Calculated properties

crystal, symmetry, system, observed, theory, remark, result
InAlPSb, R3m, -, -, PBEsol, -, DOS near E_F (about ±0.2 eV) 0.076 states/eV per atom
WMoS2Se2, P-6m2, +3% biaxial strain in the (0001) plane, -, GFN1-xTB (tight binding), doubtful: it relaxed to a cell whose proportions differ from the given one's by over 8%, cell volume per atom 19.1 Å³/atom
Ga3Al4P4As3, R3m, -, -, MACE-MPA-0 (machine-learned potential), -, softest optical mode frequency at q = 0 (negative if unstable) 41.30 1/cm
Ba3ZrTi2O9, Pmm2, +3.6% biaxial strain in the (001) plane, -, r2SCAN, doubtful, hole effective mass (harmonic mean over directions) 1.341 m_e
ScAl3O6, R3, -, -, PBE, -, theoretical electronic band gap 5.16 eV
TaNbC2, P-6, on the lattice of TaNbN2, -, PET-MAD-S 1.6 (machine-learned potential), without LO-TO splitting, highest Γ-point phonon frequency 826 1/cm
Sn3Si5, Pm, -, -, PBE, -, G_VRH 39.77 GPa; E_Hill 98.00 GPa; isotropic Poisson ratio (VRH) 0.232; empirically predicted hardness H_V 6.006 GPa; polycrystalline longitudinal sound velocity 5.346 km/s; transverse sound velocity v_t of the polycrystalline aggregate 3.158 km/s
SnSi3Ge4, Pmm2, -3% biaxial strain in the (001) plane, -, PET-OMat-S (machine-learned potential), -, cell volume per atom 22.8 Å³/atom
NiCo2Se4, Fd-3m, "-3% biaxial strain in the (001) plane, other dimensions held", -, r2SCAN, -, DOS near E_F (about ±0.4 eV) 0.417 states/eV per atom
MoReS6, P4/m, -, -, r²SCAN+SOC, -, DOS near E_F (about ±0.2 eV) 0.337 states/eV per atom
alpha-quartz GeO2, -, -, "band gap = 6.6 eV (hexagonal, quartz type)", HSE06@PBE, -, theoretical electronic band gap 5.05 eV
CoRu2Cu, P-6m2, -, -, PET-OMat-S (machine-learned potential), -, G_VRH 110.8 GPa; E_Hill 283.0 GPa; c11 391.1 GPa; c12 147.3 GPa; c13 115.7 GPa; c33 367.6 GPa
Nb2W5, C2/m, -0.5% biaxial strain in the (010) plane, -, PBEsol, -, distance from niobium to the furthest atom in its first coordination sphere 2.769 Å; (010) out-of-plane strain 0.464 %
tetragonal SiS2, I-42d, -3% uniaxial strain along [100], -, SevenNet-l3i5 (machine-learned potential), -, softest optical mode frequency at q = 0 (negative if unstable) 101.8 1/cm
Cu2O, Pn-3m, -, volume = 12.97 Å³/atom (diffraction), r²SCAN+D3(BJ), -, cell volume per atom 12.8 Å³/atom
Na3MnCPO7, P21/m, +2% uniaxial strain along [001], -, PBE+U, -, highest spin magnetic moment among all atomic sites 4.641 μB
BaPbTi2O6, P4/mmm, -, -, PBEsol, doubtful, average electron effective mass 0.63 m_e
SrCaZr2O6, P4/mmm, -, -, LDA, -, formation energy per atom -3.52 eV atom⁻¹
Pb2CGe, R3m, +3.6% shear strain between [0001] and [1-100], -, SCAN, doubtful, mean Fermi velocity ⟨v_F⟩ 8.348 10⁵ m/s
CdAgCu, Imma, -, -, r2SCAN, doubtful: it includes the strain energy of another functional's geometry, formation energy per atom 0.07 eV atom⁻¹
MgHgZn2O4, Ima2, -, -, PBEsol, doubtful: the gap is so narrow that the bands may be inverted, average electron effective mass 0.11 m_e
InGaAl2N4, Cm, -1.6% biaxial strain in the (001) plane, -, PBE+D3(BJ), -, theoretical electronic band gap 1.89 eV
Mg3B5C, Amm2, -1.2% biaxial strain in the (010) plane, -, PBE, -, DOS near E_F (about ±0.2 eV) 0.148 states/eV per atom; elastic strain energy 3.689 meV/atom; average of the two in-plane principal stresses (tension taken as positive) -5.107 GPa
CuZr2, I4/mmm, -, "a = 3.22, c = 11.183 Å (C11b)", PBE, -, cell parameter a 3.227 Å; c-axis length 11.20 Å; volumetric mass density 7.005 g/cm^3; ⟨d_NN⟩ 2.863 Å
BiSbS3, -, sheet, -, PBEsol, -, theoretical electronic band gap 0.78 eV
TiSi2C2Sn, P3m1, -, -, PBEsol, -, DOS near E_F (about ±0.2 eV) 0.489 states/eV per atom; spin polarization P close to the Fermi level 30.68 %; highest spin magnetic moment among all atomic sites 0.305 μB
Cu2InAlS4, I-4, -, -, PBEsol, -, formation energy per atom -0.68 eV atom⁻¹
PbGeCO, P3m1, -, -, MACE-MPA-0+D3(BJ) (machine-learned potential), -, softest optical mode frequency at q = 0 (negative if unstable) 54.41 1/cm
In3GaSe3S, P3m1, -1.2% biaxial strain in the (0001) plane, -, PBE+D3(BJ), -, cell volume per atom 26.9 Å³/atom
Hf3Zr2O10, I4/mmm, +1.5% biaxial strain in the (001) plane, -, PBEsol, -, theoretical direct band gap 3.297 eV
In2Ga2N3Sb, P1, -, -, PBE, -, theoretical electronic band gap 0.00 eV
LiCuVF6, P321, -, -, PBE+U, -, highest spin magnetic moment among all atomic sites 1.750 μB